Computed values

With SevenNet-0 (machine-learned potential), we obtain for orthorhombic Li₂TaNbO₆ (space group Amm2) a volume of 14.7 Å^3/atom.
With PBEsol, we obtain for Pt3TeO6 (space group R3) a heat of formation of -0.27 eV per atom.
With LDA (VWN), we obtain for beta-Ti₃Au (space group Pm-3n) (remark: doubtful: the average over energy may be far from the value at the Fermi level itself, and can even change the other way) an electronic DOS in a window of about ±0.2 eV centered on the Fermi energy of 1.007 states/eV per atom.
Calculations on rhombohedral LuAl₃O₆ (space group R3) with MACE-MPA-0 (machine-learned potential) yield a volume of 9.8 Å^3/atom.
Calculations on GaAl2N3 (space group Cm) (Cm order with 39% unlike pairs) with r2SCAN yield a calculated electronic band gap of 3.84 eV. When GaAl2N3 (alloy, P63mc) is measured, the band gap is 4.87 eV (film, optical transmittance and reflectance).
Calculations on Sn2SSe (space group R-3m) with PET-OMat-S (machine-learned potential) yield a bulk modulus B_0 of 51 GPa.
With LDA, we obtain for bcc cobalt metal a magnetization M of 1.67 μB per atom. Experiment gives it a saturation moment per atom of 1.41 μB (bcc).
With r2SCAN, we obtain for rhombohedral Sn₅C₄Ge (space group R3m) an electronic DOS in a window of about ±0.2 eV centered on the Fermi energy of 0.294 states/eV per atom.
With LDA, we obtain for tetragonal calcium titanium oxide (space group P4mm) a volume of 11.3 Å^3/atom. As measured, CaTiO3 (Pnma) has a volume of 11.18 Å³/atom (298 K, diffraction).
Calculations on trigonal Sc₂InGa₃N₆ (space group P31m) with PET-OMat-S (machine-learned potential) yield an arithmetic mean of the Voigt and Reuss shear moduli of 62.45 GPa, an E_VRH of 163.1 GPa, a stiffness matrix element C11 of 230.5 GPa, a stiffness matrix element C12 of 90.82 GPa, a stiffness matrix element C13 of 93.51 GPa and a stiffness matrix element C33 of 245.1 GPa.
Calculations on CaSnF6 (space group R-3) with r2SCAN yield an electron effective mass of 0.79 m0.
Calculations on rock-salt indium(III) arsenide (space group Fm-3m) with revPBE+D3(BJ) (remark: without LO-TO splitting) yield a highest phonon wavenumber at q = 0 (without LO–TO splitting) of 133 cm⁻¹. Experimentally, InAs (zinc blende, F-43m) has a highest zone-centre phonon of 218.7 cm⁻¹ (300 K, micro-Raman backscattering).